First-principles data

PET-OMat-S+D3(BJ) (machine-learned potential) run on ordered Hf0.5Ti0.5O2 (space group P-42_1m), -0.8% (110) biaxial strain finished: cell volume per atom = 11.4 A^3/atom
DFT-r2SCAN run on Ge5Si2C3 (space group R3m), +1.2% shear deformation between [0001] and [11-20] finished: electronic density of states near the Fermi level (within about 0.2 eV) = 0.161 states/eV per atom
PBEsol+D3(BJ) run on 2H delafossite silver aluminium oxide, +1% (0001) biaxial strain (remark: doubtful) finished: harmonic mean of the directional hole effective masses = 2.281 m0
DFT-PBEsol run on AlGa5N6 (space group P3m1) finished: cell volume per atom = 11.2 A^3/atom
DFT-PBEsol run on L12 Ni3Pd (space group Pm-3m), spins ferromagnetic finished: cell volume per atom = 11.5 A^3/atom
DFT-PBE run on InTaPI, two-dimensional structure finished: electronic density of states near the Fermi level (within about 0.2 eV) = 0.602 states/eV per atom
DFT-PBE run on NbZrN2 (space group P-3m1) finished: electronic density of states near the Fermi level (within about 0.4 eV) = 0.404 states/eV per atom, energy relative to the ordered P3m1 structure = 5.693 meV per atom
DFT-PBEsol run on ordered Sc0.5Ga0.5N (space group P3m1) finished: cell volume per atom = 12.8 A^3/atom
mBJ run on NbAlPb2O6 (space group P4/mmm), +1% (001) biaxial strain finished: calculated minimum direct energy gap = 1.319 eV
DFT-PBEsol run on Co3Mn (space group Pm-3m), keeping the TiCo3 lattice finished: electronic density of states near the Fermi level (within about 0.2 eV) = 1.750 states/eV per atom, average electron speed at the Fermi level = 2.282 10⁵ m/s, spin polarization near EF = -10.75 %, max. atomic spin moment ms = 2.515 μ_B; vs measured: unstrained Co0.75Mn0.25 (alloy, Fm-3m): ordered moment = 0.6 μB (for Co, average moment)
PW91 run on K2NiF4 (space group I4/mmm), +3.38% shear strain between [100] and [001] finished: calculated band-gap energy = 1.83 eV
GFN1-xTB (tight binding) run on NiCo4Si10 (space group I4/m), -1.5% (001) biaxial strain finished: total energy per atom referenced to zero strain = 2.809 meV per atom, average of the two in-plane principal stresses (tension taken as positive) = -2.196 GPa
PET-OMat-S (machine-learned potential) run on AlGa5As5Sb (space group P3m1) finished: bulk modulus = 56 GPa
SevenNet-l3i5 (machine-learned potential) run on Tl6ClBr5 (space group C2/m) finished: cell volume per atom = 32.8 A^3/atom
MACE-MPA-0 (machine-learned potential) run on rhombohedral cesium tribromogermanate (space group R3m) finished: bulk modulus = 9 GPa
DFT-r2SCAN run on Sb (space group Pm-3m) finished: cell volume per atom = 29.4 A^3/atom; vs measured: volume = 31.55 Å³/atom (diffraction)
DFT-PBEsol run on NbTa2C3 (space group Immm) finished: maximum first-shell bond length around tantalum = 2.223 Å
optB86b-vdW run on Si2CSn (space group Pmm2), under 3 GPa pressure finished: electronic density of states near the Fermi level (within about 0.2 eV) = 0.252 states/eV per atom, average electron speed at the Fermi level = 8.456 10⁵ m/s
r2SCAN+D3(BJ) run on Mo4SSeTe6 (space group Pm), -0.5% uniaxial deformation along [010] finished: maximum first-shell bond length around molybdenum = 2.722 Å, avg. transverse strain εT = 0.096 %
GFN1-xTB (tight binding) run on NbMo3S6Se2 (space group Pm) (remark: doubtful: it relaxed to a cell whose proportions differ from the given one's by over 8%) finished: electronic density of states near the Fermi level (within about 0.4 eV) = 0.319 states/eV per atom, Voigt–Reuss–Hill shear modulus = 20.71 GPa, Young's modulus (Voigt–Reuss–Hill average) = 54.82 GPa, Poisson's ratio νH in the Hill approximation = 0.323
DFT-PBE run on WTaCSi (space group R3m) (remark: without LO-TO splitting) finished: maximum zone-center phonon frequency (no LO-TO splitting) = 695 1/cm
DFT-PBE run on Sn3SiC4 (space group P-43m), -2.4% biaxial strain in the (001) plane finished: low-frequency dielectric constant = 13.2
DFT-PBEsol run on Ge (space group P43212), +2.4% uniaxial strain along [110] finished: cell volume per atom = 20.9 A^3/atom; vs measured: unstrained Ge (P43212): volume = 20.45 Å³/atom (diffraction)
HSE06@PBE run on GeSe, sheet, +6% uniaxial strain along a shortest lattice vector (remark: doubtful: the k-points may have missed a band edge, or a crossing of bands) finished: calculated minimum direct energy gap = 1.321 eV